Calculated properties

orthorhombic CaZrO3 in Pnma by r²SCAN+rVV10 => elastic constant C33 271 GPa, elastic constant C44 85.1 GPa, elastic constant C66 97.7 GPa
cubic PdH in No. 225 by optB88-vdW => isotropic shear modulus 31.3 GPa, isotropic Young's modulus 88.7 GPa, isotropic Poisson's ratio 0.415, elastic constant C11 191 GPa, elastic constant C12 166 GPa, elastic constant C13 166 GPa
α-As2Te3 in C2/m by r²SCAN+D3 => bulk modulus 26 GPa; vs experiment: bulk modulus 24 GPa (powder, high-pressure X-ray diffraction)
scheelite-type SrMoO₄ in No. 88 by vdW-DF2 => longitudinal speed of sound 5.03 km/s, transverse speed of sound 2.75 km/s, Debye temperature 364 K; vs experiment: longitudinal speed of sound 5.106 km/s (298 K, Hill average from single-crystal elastic constants, ultrasonic pulse), transverse speed of sound 2.712 km/s (Hill average from single-crystal elastic constants, ultrasonic pulse), Debye temperature 252 K (scheelite, from elastic constants)
RTP (RbTiO(PO₄)) by B3LYP => elastic constant C33 152 GPa, elastic constant C44 53.8 GPa, elastic constant C66 46.8 GPa
Nb₄AlC₃ MAX phase by r²SCAN+D3 => elastic constant C33 372 GPa, elastic constant C44 176 GPa, elastic constant C66 160 GPa
MnP-type PtGe in No. 62 by RPBE => lattice constant a 5.868 Å, lattice constant b 3.773 Å, lattice constant c 6.220 Å; vs experiment: a = 5.732, b = 3.701, c = 6.088 Å (diffraction, on the paper's own axes)
rocksalt RbH by HSE => formation energy -0.18 eV per atom; vs experiment: formation enthalpy -54.3 kJ/mol
h-LuMnO₃ in No. 185 by vdW-DF2 => volume 12.8 Å³ per atom; vs experiment: volume 11.96 Å³/atom (293 K, diffraction)
GdNi in Cmcm by revPBE+D3 => volume 19.3 Å³ per atom; vs experiment: volume 20.66 Å³/atom (diffraction)
monoclinic InCl₃ in No. 12 by GGA-PBEsol => volume 28.7 Å³ per atom
tetragonal MnPt in No. 123 by PBE+D3 => volume 14.2 Å³ per atom; vs experiment: volume 13.79 Å³/atom (diffraction)
orthorhombic TlPbI₃ in No. 63 by r²SCAN0 => computed least direct gap 3.75 eV; vs experiment: band gap 2.3 eV
LiF in Fm-3m by GGA-PBE => electronic permittivity 2.05; vs experiment: electronic permittivity 1.96
tetragonal Ta₅Ge₃ in No. 140 by vdW-DF2 => lattice constant a 6.799 Å, lattice constant c 12.346 Å; vs experiment: a = 6.599, c = 12.01 Å (α)
double perovskite Cs₂NaBiCl₆ by r²SCAN => lattice constant a 10.894 Å; vs experiment: a = 10.843 Å (298 K, diffraction)